Q: What does OFR2 give for cubic TiBr₄ [Pa3̄, #205]?
A: The unit-cell edge length a is 11.125 Å.
Measurements on it find a = 11.27 Å (D1_1 (SnI4 type), diffraction).

Task: estimate the r²SCAN+D4 result for monoclinic In₄(P₂S₆)₃ [P2₁/c, #14].
Answer: unit-cell edge length a 6.888 Å, unit-cell parameter b 10.544 Å, length of lattice vector c 18.267 Å and lattice angle β 107.28 degrees

Task: estimate the vdW-DF2 result for cubic GdPd₃ [Pm3̄m, #221].
Answer: unit-cell edge length a 4.287 Å
In experiments on GdPd3 (Pm-3m), a = 4.08 Å (diffraction).

Q: What does HSE06+D3 give for Al [Fm-3m]?
A: The unit-cell edge length a is 3.946 Å.
When it is measured, a = 4.05 Å (fcc, 298 K, X-ray diffraction).